Within r2SCAN+rVV10, Pa2I8Cl (space group C2/m) is found to have a total magnetic moment per atom of 0.1 μ_B/atom.
Within DFT (r2SCAN), Ba$_2$PtNpO$_6$ (space group C2/m) is found to have a total magnetic moment per atom of 0.0 μ_B/atom.
PbMoF$_5$ (space group C2/c) was studied in r2SCAN+U, where its total magnetic moment per atom equals 0.0 μ_B/atom.
Rb$_2$FeTe$_2$ (space group Ibam) was studied in r2SCAN+rVV10, where its total magnetic moment per atom equals 0.0 μ_B/atom.
Within r2SCAN+rVV10, C$_{24}$H$_{44}$Cu$_2$O$_{10}$ (space group P-1) is found to have a total magnetic moment per atom of 0.0 μ_B/atom.
La$_3$Co$_2$Ga$_3$ (space group C2/m) was studied in DFT (r2SCAN), where its total magnetic moment per atom equals 0.0 μ_B/atom.
YCo$_4$Si (space group Cmmm) was studied in DFT (r2SCAN), where its total magnetic moment per atom equals 0.0 μ_B/atom. In the lab, YCo4Si (hexagonal CaCu5-type, P6/mmm) shows a saturation moment per atom of 0.4483 μB (powder, 5 K, SQUID magnetisation).
Rb$_2$VO$_3$ (space group Cmcm) was studied in r2SCAN+U, where its total magnetic moment per atom equals 0.2 μ_B/atom.
NiIr (space group R-3m) was studied in DFT (r2SCAN), where its total magnetic moment per atom equals 0.0 μ_B/atom.
Y$_2$W$_4$Ni$_3$C$_3$ (space group C2/c) was studied in DFT (r2SCAN), where its total magnetic moment per atom equals 0.1 μ_B/atom.
Within DFT (r2SCAN), HfNb$_2$Fe$_9$ (space group R-3m) is found to have a total magnetic moment per atom of 1.5 μ_B/atom.
TlAg$_2$SrF$_8$ (space group P2/m) was studied in DFT (r2SCAN), where its total magnetic moment per atom equals 0.1 μ_B/atom.
Within DFT (r2SCAN), Sr$_2$BiCu$_3$O$_6$ (space group P4/mmm) is found to have a total magnetic moment per atom of 0.0 μ_B/atom.
PuRe$_2$SiC (space group Cmcm) was studied in DFT (r2SCAN), where its total magnetic moment per atom equals 0.0 μ_B/atom.
Tl5UTe4 (space group C2/m) was studied in r2SCAN+rVV10, where its total magnetic moment per atom equals 0.0 μ_B/atom.
Within DFT (r2SCAN), CeNiIn (space group P-62m) is found to have a total magnetic moment per atom of 0.0 μ_B/atom.
Hf$_2$Fe$_2$Ge$_2$C (space group C2/m) was studied in DFT (r2SCAN), where its total magnetic moment per atom equals 0.0 μ_B/atom.
Within r2SCAN+rVV10, Cs$_4$MnAs$_2$S$_8$ (space group P-1) is found to have a total magnetic moment per atom of 0.0 μ_B/atom.
RhO$_2$ (space group P4$_2$/mnm) was studied in DFT (r2SCAN), where its total magnetic moment per atom equals 0.2 μ_B/atom.
Within DFT (r2SCAN), CsCuBrF2 (space group Cmcm) is found to have a total magnetic moment per atom of 0.0 μ_B/atom.
Sc$_5$VN$_6$ (space group C2/m) was studied in DFT (r2SCAN), where its total magnetic moment per atom equals 0.0 μ_B/atom.
LaNi$_2$ (space group P6/mmm) was studied in DFT (r2SCAN), where its total magnetic moment per atom equals 0.0 μ_B/atom.
CaMoO3 (space group P21/c) was studied in r2SCAN+U, where its total magnetic moment per atom equals 0.0 μ_B/atom.
Within DFT (r2SCAN), Sr$_3$Th$_3$NpN$_8$ (space group R-3m) is found to have a total magnetic moment per atom of 0.0 μ_B/atom.
Eu$_2$(CO$_3$)$_2$(C$_2$O$_4$)·2H$_2$O (space group Amm2) was studied in DFT (r2SCAN), where its total magnetic moment per atom equals 0.0 μ_B/atom.
Within DFT (r2SCAN), Heusler Co$_2$NbSn is found to have a total magnetic moment per atom of 0.7 μ_B/atom. In the lab, Co2NbSn (Fm-3m) shows a saturation moment per atom of 0.172 μB.
CaCo$_2$(P$_2$O$_7$)$_2$ (space group P1) was studied in r2SCAN+U, where its total magnetic moment per atom equals 0.0 μ_B/atom.
Within r2SCAN+U, NaCrF$_4$ (space group P2$_1$/c) is found to have a total magnetic moment per atom of 0.0 μ_B/atom.
NaUI$_4$Cl$_2$ (space group C2) was studied in r2SCAN+U, where its total magnetic moment per atom equals 0.0 μ_B/atom.
Nb$_7$Fe$_3$B$_8$ (space group P6/mmm) was studied in DFT (r2SCAN), where its total magnetic moment per atom equals 0.1 μ_B/atom.
Within DFT (r2SCAN), Ti$_4$ZnAlO$_2$ (space group P-6m2) is found to have a total magnetic moment per atom of 0.2 μ_B/atom.
Sr$_{11}$Ca$_3$ (space group Immm) was studied in DFT (r2SCAN), where its total magnetic moment per atom equals 0.0 μ_B/atom.